Computed values

[PBE+D3] Ga2CO (space group P3m1): mean density of states in a window of roughly ±0.2 eV centred on E_F = 0.118 states/eV per atom
[HSE06@PBE] ordered BiSbSe1.5Te1.5 (space group Pm): computed lowest direct band-gap energy E_dir = 0.240 eV
[MACE-MPA-0 (machine-learned potential)] rhombohedral cesium germanium bromide, substitutional silver impurity at the germanium site, 1 out of 7: energy of substitution = 0.56 eV
[HSE06@PBE] (110) SnSeS surface (space group Imma), 5.3 Å slab: computed band-gap energy = 1.87 eV; vs expt.: SnSeS (alloy, P-3m1): band gap = 1.59 eV (nanostructure, diffuse reflectance)
[PET-OMAD-S+D3(BJ) (machine-learned potential)] (100) HgCd2Te3 surface (space group I-4m2), 4.7 Å slab: specific surface energy = 0.40 J/m2
[PBE+D3(BJ)] In3GaSe4 (space group Pm), sheet, 2 layers: computed band-gap energy = 1.09 eV
[PBEsol] NiCoSi4 (space group P4/mmm), substitutional copper impurity at the nickel site, 1 out of 4: mean density of states in a window of roughly ±0.4 eV centred on E_F = 0.183 states/eV per atom
[PBEsol] GeSi3 (space group P3m1), P substituting for Si (site 8 of 9), 1 in 27: unit cell dimension a = 3.867 angstrom, cell parameter along the c axis = 19.06 angstrom, ⟨d_NN⟩ (dopant site, 4-fold coordination) = 2.373 angstrom, atomic volume change ΔΩ/Ω_0 = -0.182 %
[PBE] Al4Ga3As7 (space group Cm), neutral arsenic vacancy defect (site 1 of 7), 42-atom cell, chemical potentials of the pure elements: E_f = 3.76 eV
[BLYP] (110) B1 aluminum nitride surface, 15.7 Å slab: CBM depth below vacuum = 2.95 eV; vs expt.: AlN (P63mc): electron affinity = 1.9 eV
[WC] (11-20) In2NP surface (space group P3m1), 3.9 Å slab: computed band-gap energy = 1.73 eV
[PW91] CuLi2S2 (space group Pmm2), neutral native sulfur interstitial, 30-atom cell, chemical potentials of the pure elements (remark: doubtful: it includes the strain energy of another functional's geometry): E_f = 0.57 eV